{"compound": "ReS2Se2Sn", "space_group": "#156", "system": "+1.5% (0001) biaxial strain", "method": "PBE+D3(BJ)", "cell parameter a [Å]": 3.542, "unit-cell edge length c [Å]": 11.79, "ρ_calc [g/cc]": 6.829, "average distance from each atom to its closest neighbor [Å]": 2.560, "shortest bond length from Se to its first coordination sphere [Å]": 2.562, "maximum first-shell Se–neighbour separation r_max [Å]": 2.713}
{"compound": "B2 RuSi", "system": "+2% (001) biaxial strain", "method": "RPBE", "atomic volume [Å³ per atom]": 13.2}
{"compound": "MgZn3O4", "space_group": "P1", "system": "Cm order with 42% unlike pairs", "measured": "Mg0.25Zn0.75O (alloy, wurtzite, P63mc): band gap 3.8 eV (film, 300 K, optical absorption)", "method": "PBE0@PBE", "theoretical Eg [eV]": 3.73}
{"compound": "Ag5CuSn2", "space_group": "Pmm2", "system": "-3% biaxial strain in the (100) plane, other dimensions held", "method": "PET-OMAD-S (machine-learned potential)", "strain energy Es [meV per atom]": 23.17, "average in-plane stress (tensile positive) [GPa]": -7.703}
{"compound": "AlC", "space_group": "#194", "method": "GGA-PBEsol", "remark": "without LO-TO splitting", "maximum zone-center phonon frequency (no LO-TO splitting) [1/cm]": 657}
{"compound": "Ba2ZrTiO6", "space_group": "P4mm", "method": "GW (G₀W₀@PBEsol)", "theoretical minimum direct band gap [eV]": 4.075}
{"compound": "LiHfZr2", "space_group": "Pmm2", "system": "+1.5% uniaxial strain along [001], other dimensions held", "method": "MACE-MPA-0 (machine-learned potential)", "strain energy Es [meV per atom]": 1.225, "uniaxial tensile stress (negative in compression) [GPa]": 1.250}
{"compound": "FeMnNaO4", "space_group": "#74", "system": "uniaxial [001] strain of +1.5%", "method": "GGA-PBE", "mean density of states in a window of roughly ±0.4 eV centred on EF [states/eV per atom]": 0.359, "spin polarization around the Fermi energy [%]": -10.26, "highest spin magnetic moment among all atomic sites [μ_B]": 3.814, "strain energy Es [meV per atom]": 0.601, "uniaxial tensile stress (negative in compression) [GPa]": 0.964}
{"compound": "BKLi2N2", "space_group": "#139", "method": "DFT-LDA", "minimum optical phonon frequency ω_min at the Γ point (imaginary modes negative) [1/cm]": 98.99, "average ε∞": 3.643}
{"compound": "BClHfN2", "space_group": "#119", "method": "PET-MAD-S 1.6 (machine-learned potential)", "atomic volume [Å³ per atom]": 13.6}
{"compound": "Mo4GaCP2", "space_group": "P-3m1", "method": "GGA-PBE", "mean density of states in a window of roughly ±0.2 eV centred on EF [states/eV per atom]": 0.670}
{"compound": "CaMnSi", "space_group": "P4/nmm", "system": "-0.75% uniaxial strain along [001]", "method": "GGA-PBE", "net magnetization [μ_B/atom]": 0.65}